compound	space group	system	method	volume [Å³/atom]	measured
gurimite (Ba3V2O8)	-	pressure: 8 GPa	AM05	14.4	Ba3V2O8 (R-3m) at ambient pressure: volume 15.79 Å³/atom (diffraction)
LuRuIn5	P4/mmm	-	HSE06	22.5	-
sodium iridium telluride (NaIrTe2)	R3m	-	r2SCAN	25.9	-
silver zinc titanium telluride (Ag2ZnTiTe4)	I-4	-	PET-OMat-S (machine-learned potential)	31.6	-
InAl4P3Bi2	R3m	-	PBEsol	25.6	-
CuGe2Sb2As	Cm	-	HSE06	25.7	-
Au-Mg-Zn compound AuMg3Zn2	Amm2	-	SevenNet-0 (machine-learned potential)	17.9	-
MgCu2SiSeTe3	Cm	-	r2SCAN	26.2	-
Rb2CdCl2Br2	I4/mmm	-	SOGGA	32.3	-
alpha-PbO2-type SnO2	Pbcn	+1.6% biaxial strain in the (001) plane	PBEsol	12.2	unstrained SnO2 (P42/mnm): volume 11.92 Å³/atom (diffraction)
CaMgSbH	P4/nmm	-	TPSSh	21.0	-
Hf3ZrIr4As4	P-43m	-	r2SCAN0	18.6	-
titanium oxide (Ti3O)	R-3c	-	LDA	12.9	Ti3O (P-31c): volume 13.72 Å³/atom (diffraction)
calcium lanthanum palladium arsenide (CaLaPd2As2)	P-3m1	-	SevenNet-0 (machine-learned potential)	22.2	-
Pb	Fm-3m	-	LDA	28.9	volume 30.32 Å³/atom (diffraction)
cesium rhodium fluoride (CsRhF6)	R-3	-	LDA	15.0	-
RbIrTe2	P-3m1	-	MS2	29.1	-
potassium bismuth oxide (KBiO2)	C2/c	(010) biaxial strain, ε = +3%	r2SCAN	19.7	unstrained KBiO2 (C2/c): volume 18.92 Å³/atom (diffraction)
BaCaLa2Au	P4/mmm	-	mBEEF	42.3	-
Cu-Sn compound CuSn	P2/m	-	PBEsol+D3(BJ)	17.7	CuSn (P63/mmc): volume 19.33 Å³/atom (diffraction)
Ti-Ta-Al compound TiTaAl2	P2/m	-	PBEsol	16.5	-
Nb3RuCN2	Imm2	-	HISS	11.4	-
Rb-In-Pb-Sn compound Rb2In2PbSn	P4mm	-	OFR2	35.7	-
Sr-Rh-Sn compound SrRh3Sn2	P6mm	-	PBEsol	20.0	-